DFT results

Crystal  Space group  System  Method  Remark  Result  lab value
Co3Ti4W  P4/mmm  -  EAM (force field)  without LO-TO splitting  highest optical phonon frequency at Γ 267 1/cm  -
AlMg2Rh2  P4/mbm  -  PBEsol  -  min. optical phonon freq. at Γ (imag. as negative) 99.03 1/cm  -
RbAuZnS2  Cmme  neutral Zn-on-Au antisite, 30-atom cell, from the pure elements  r2SCAN  -  formation enthalpy 1.11 eV  -
Pd2Pt5Zn  C2/m  neutral Zn vacancy (V_Zn), 32-site supercell  r2SCAN  -  average outward displacement of the defect's nearest neighbors -0.036 Å; maximum change in position of a host atom 0.047 Å  -
HfCoGe  Pnma  -  r2SCAN  -  formation energy from the elements -0.62 eV atom⁻¹  -
Al3Ga3N5P  Pm  neutral N vacancy (V_N) (site 5 of 5), vs. pure elements, 24 atoms/cell  r2SCAN+D3(BJ)  -  formation enthalpy 4.48 eV  -
La3Zn2Ga  Cmmm  -  HSE06  -  DOS near E_F (about ±0.4 eV) 0.775 states/eV per atom  -
Ti2MoGa2  P4/mbm  (100) surface, 13.5 Å film  BEEF-vdW  -  DOS near E_F (about ±0.2 eV) 0.922 states/eV per atom  -
HfNiSi2 (100)  P4/nmm  thickness t = 7.3 Å  PBEsol+DMFT  -  largest long-lived d-shell local moment in the paramagnetic state 0.080 μ_B; maximum equal-time d-shell moment 1.000 μ_B; quasiparticle mass renormalization 1.095  -
Sr2MgGa3Sn4  C222  Bi substituting for Sn (site 1 of 3), 1 in 12  PET-OMAD-S (machine-learned potential)  doubtful  substitutional energy 0.35 eV  -
Hf4N5Sc  R-3m  neutral N vacancy (V_N) (site 3 of 3), vs. pure elements, 30 atoms/cell  r2SCAN  doubtful  formation enthalpy 4.21 eV  -
As2GaLiO7  C2  -  PBEsol  -  computed largest energy gap near the Fermi level 2.917 eV; computed electronic gap between occupied and empty levels 2.917 eV  -
F2Rb  I4/mmm  Ba substitutional on Rb (Ba_Rb), substituted fraction x = 1/8  optB88-vdW  -  DOS near E_F (about ±0.4 eV) 0.898 states/eV per atom  -
Au2BaGa2  P4/nmm  In substitutional on Ga (In_Ga) (4-fold site), substituted fraction x = 1/16  r2SCAN+SOC  -  DOS near E_F (about ±0.4 eV) 0.501 states/eV per atom  -
CaYRhGa  Amm2  Pb substituting for Ga, 25% Pb  r2SCAN  -  a-axis length 3.991 Å; lattice parameter b 4.150 Å; lattice parameter c 11.55 Å; average bond length at the dopant site (2 nearest neighbors) 2.802 Å; relative change in volume per atom 2.806 %  -
rock salt zinc oxide  -  Ca substitutional on Zn (Ca_Zn), with 6.25% calcium  Hartree-Fock  doubtful: differences from other cells or methods may come from unequal k-meshes, smearings or other settings  computed largest energy gap near the Fermi level 11.89 eV; computed electronic gap between occupied and empty levels 11.89 eV  undoped ZnO (hexagonal): band gap 3.2 eV (300 K, direct)
MgPd6W  P4/mmm  neutral Pd-on-W antisite (Pd_W), vs. pure elements, 32 atoms/cell  r2SCAN+D3(BJ)  doubtful: it includes the strain energy of another functional's geometry  formation enthalpy -0.11 eV  -
NbPtSi (010)  Pnma  thickness t = 5.7 Å  HSE06  -  computed band-gap energy 0.00 eV  -
YScRhPt  P4mm  -  PBEsol  -  average volume per atom 18.3 Å³ per atom  -
AsCuSr  -  (11-20)-cut slab, approximately 8 Å thick, indexed in the ordered unit cell, with P on the outermost As sites  TM  -  electron affinity χ 2.86 eV  -
AuHfNi4  F-43m  -  PBEsol  -  DOS near E_F (about ±0.4 eV) 0.746 states/eV per atom  -
NiO6SrTe  P312  neutral H interstitial defect (H_i), 27-site supercell  MGGAC  -  total magnetization of the cell 0.979 μ_B; largest local magnetic moment (spin contribution) 0.907 μ_B  -
AlNb2Ta  P4/mmm  Zr substitutional on Ta (Zr_Ta), substituted fraction x = 1/8  r2SCAN+rVV10  -  substitutional energy 0.39 eV  -
AlNbNiRu (110)  F-43m  thickness t = 6.4 Å  SG4  -  surface energy σ 2.19 J m-2  -
TaRuPt2  P4/mmm  neutral Pt-on-Ru antisite, 32-atom cell, from the pure elements  HSE06  doubtful: it includes the strain energy of another functional's geometry  formation enthalpy -0.38 eV  -
CuSb2U (101)  P4/nmm  thickness t = 3.9 Å  PBEsol+SOC  -  magnetic moment 0.58 μB per atom  -
B2F2O3Sn  P31m  Al substitutional on Sn (Al_Sn), substituted fraction x = 1/8  HSE06  -  computed largest energy gap near the Fermi level 2.991 eV; computed electronic gap between occupied and empty levels 2.991 eV; total magnetization of the cell 1 μ_B; largest local magnetic moment (spin contribution) 0.194 μ_B  undoped B2F2O3Sn (P31m): band gap 5.1 eV (powder, UV-vis reflectance)
NiS6F2  C2/m  sheet, 1 layer  rVV10  not the ground state  mean nearest-neighbour distance 2.136 Å; geometric thickness (center to center of the outermost atoms) 3.488 Å; a-axis length 3.559 Å; lattice parameter b 7.915 Å  -
Ca2HfPbO6  P21/c  (010) surface, 11.6 Å film  HISS  -  IP 7.74 eV  -
CrO5P  P4/n  two-dimensional structure, 2-layer stack  optPBE-vdW  -  IP 7.38 eV  -
Pb2SSe3Sn2  P4mm  -  PBEsol  -  a-axis length 4.221 Å; lattice parameter c 12.00 Å; theoretical density 7.153 g/cc; mean nearest-neighbour distance 2.929 Å; minimum distance between any two atoms 2.817 Å  -
CoMn2Sb  F-43m  -  vdW-DF-cx  -  DOS near E_F (about ±0.2 eV) 0.808 states/eV per atom; Fermi-surface average of v_F 1.291 10⁵ m/s; spin polarisation in the vicinity of the Fermi level 96.27 %; largest local magnetic moment (spin contribution) 2.909 μ_B  -